The (110) facet of cubic PdCuZnAl intermetallic [F-43m, cubic] (8.4 Å thick) was studied in BEEF-vdW (remark: doubtful: the k-mesh, or the interpolation on it, may be too coarse), where its work function equals 4.86 eV.
A Be-for-Ge substitution in wurtz-stannite CdAg2GeS4 (substituted fraction x = 1/4) was studied in r²SCAN (remark: doubtful: the moment doesn't fit the electron count, so bands are partly filled on this k-mesh), where its net spin moment of the cell equals 0.869 μB and its largest spin moment on one atom equals 0.157 μB.
Within PET-MAD-S 1.6+D3(BJ) (machine-learned potential), tetragonal francium tin iodide Fr2SnI4 [I4/mmm, tetragonal] is found to have a shear modulus (Hill average) of 5.35 GPa, a Young's modulus (Hill average) of 14.18 GPa, an elastic constant C11 of 32.99 GPa, an elastic constant C12 of 3.77 GPa, an elastic constant C13 of 5.74 GPa and an elastic constant C33 of 26.07 GPa.
Within HSE06, a Cd-for-Ga substitution (site 1 of 5) in trigonal indium gallium antimonide In3Ga5Sb8 [P3m1, trigonal] (substituted fraction x = 1/15) is found to have a substitution energy of 0.53 eV.
The (100) facet of tetragonal YTiIr2Al intermetallic [I-4m2, tetragonal] (8.0 Å thick) was studied in r2SCAN+SOC, where its surface energy equals 1.77 J/m2.
Within HSE06, a Pt-for-Pd substitution (next to 4 Au and 8 Pd) in tetragonal Pd5Au2Cu intermetallic [I4/mmm, tetragonal] (substituted fraction x = 1/20) is found to have a substitution energy of 0.10 eV.
Within CHGNet 0.3.0 (machine-learned potential), the (110) facet of tetragonal V4MoPt5 intermetallic [P4/mmm, tetragonal] (7.6 Å thick) is found to have a surface energy of 1.11 J/m2.
The (100) surface of Ag4Cu [Cmcm] (5.9 Å film) was studied in LDA (remark: doubtful: it includes the strain energy of another functional's geometry), where its surface energy equals 1.51 J/m2.
A neutral vanadium vacancy (next to 1 Cr, 4 Mn and 9 V) in tetragonal V4CrMn intermetallic [P4/mmm, tetragonal] (supercell size: 24 atoms, reference: pure elements) was studied in LDA (remark: doubtful: it includes the strain energy of another functional's geometry), where its defect formation energy equals 4.06 eV.
The (100) surface of CrMnSb2O8 [Cmmm] (9.6 Å film) was studied in HSE06 (remark: not the ground state; doubtful: it includes the strain energy of another functional's geometry), where its surface energy equals 2.11 J/m2.
rhombohedral indium telluride In7Te10 [R32, rhombohedral] was studied in r2SCAN+rVV10, where its energy of formation equals -0.42 eV/atom.
Within PBEsol, monoclinic scandium indium aluminum nitride Sc3InAl2N6 [Pm, monoclinic] is found to have a computed widest gap near the Fermi level of 1.024 eV and a computed gap between filled and empty levels of 1.024 eV.
A neutral Ca vacancy in rhombohedral TlCaTeI [R3m, rhombohedral] (28-atom simulation cell) was studied in LDA (remark: doubtful: the moment doesn't fit the electron count, so bands are partly filled on this k-mesh), where its net spin moment of the cell equals 0.956 μB and its largest spin moment on one atom equals 0.089 μB.
Within LDA, a Sb-for-Ge substitution in orthorhombic iron cobalt germanide Fe2Co5Ge [Pbam, orthorhombic] (substituted fraction x = 1/4) is found to have a density of states within about 0.4 eV of the Fermi level of 1.037 states/eV per atom, a spin polarisation near the Fermi level of -36.28 %, a net spin moment of the cell of 45.96 μB and a largest spin moment on one atom of 2.622 μB.
Within HSE06, Ru7Rh2Ni [P3m1] is found to have a density of states within about 0.4 eV of the Fermi level of 0.715 states/eV per atom.
Fe6Pt5Ni [Immm] was studied in PBEsol, where its longitudinal speed of sound in a polycrystal equals 5.055 km/s, its transverse speed of sound in a polycrystal equals 2.706 km/s and its elastic Debye temperature equals 382.6 K.
a (100)-oriented tetragonal AlGa2NP2 surface [I-4m2, tetragonal] (3.6 Å thick) was studied in PET-OMat-S (machine-learned potential), where its surface energy equals 0.54 J/m2.
Within MACE-MPA-0 (machine-learned potential), a Ru-for-Al substitution in rhombohedral aluminum germanide Al6Ge5 [R-3c, rhombohedral] (substituted fraction x = 1/24) is found to have a substitution energy of 0.04 eV.
Within PBEsol, the (100) surface of W3Mo [I4/mmm] (11.1 Å film) is found to have a surface energy of 3.47 J/m2.
A neutral Ir vacancy (site 1 of 2) in tetragonal ZrTaIr6 intermetallic [P4/mmm, tetragonal] (supercell size: 32 atoms, reference: pure elements) was studied in r2SCAN+SOC, where its defect formation energy equals 3.22 eV.
Within HSE06, a (001)-oriented CrB-type YSi surface [Cmcm, orthorhombic] (5.7 Å thick) is found to have a work function of 3.09 eV.
Within r²SCAN, a (010)-oriented monoclinic magnesium lanthanum rhodium oxide MgLa2RhO6 surface [P21/c, monoclinic] (11.2 Å thick) is found to have a net moment of 0.10 μB/atom.
wurtz-stannite GaCd2AgSe4 was studied in HSE06, where its computed widest gap near the Fermi level equals 1.513 eV and its computed gap between filled and empty levels equals 1.513 eV. In experiments on GaCd2AgSe4 (Pmn21), the band gap is 1.7 eV (293 K, optical absorption edge).
Within LDA, the (110) surface of Ag5Al2 [I4/mmm] (4.3 Å film) (remark: doubtful: it includes the strain energy of another functional's geometry) is found to have a surface energy of 1.37 J/m2.
A Mn-for-Ti substitution (site 2 of 2) in tetragonal hafnium titanium niobium nitride HfTi4NbN6 [P4/mmm, tetragonal] (substituted fraction x = 1/16) was studied in PBEsol, where its substitution energy equals 3.42 eV.
Within HSE06, a Cl-for-S substitution (site 7 of 10) in triclinic tantalum sulfide Ta3S5 [P1, triclinic] (substituted fraction x = 1/20) is found to have a computed gap between filled and empty levels of 0.000 eV.
A Pb-for-Mg substitution in antiperovskite Co3MgC [Pm-3m, cubic] (substituted fraction x = 1/8) was studied in PBEsol (remark: doubtful), where its density of states within about 0.4 eV of the Fermi level equals 0.882 states/eV per atom and its net spin moment of the cell equals 6.144 μB.
Within r²SCAN, a neutral Ga vacancy (site 2 of 2) in tetragonal indium gallium arsenide InGaAs2 [I-42m, tetragonal] (supercell size: 32 atoms, reference: pure elements) is found to have a defect formation energy of 3.64 eV.
Within PBEsol, V substituting for In in chalcopyrite AgInS2 [I-42d] (1 in 10) is found to have a net spin moment of the cell of 1.926 μB and a largest spin moment on one atom of 1.544 μB.
The (010) surface of GaAl2PSb2 [Cm] (6.3 Å film) was studied in PBEsol, where its ionization energy equals 5.06 eV.
Within r²SCAN, Pt3ZnPbSb [Amm2] is found to have a volume of 19.8 Å³/atom.
Ta2ZnBrCl5 [Cm] was studied in LDA (remark: doubtful: it includes the strain energy of another functional's geometry), where its energy of formation equals -1.22 eV/atom.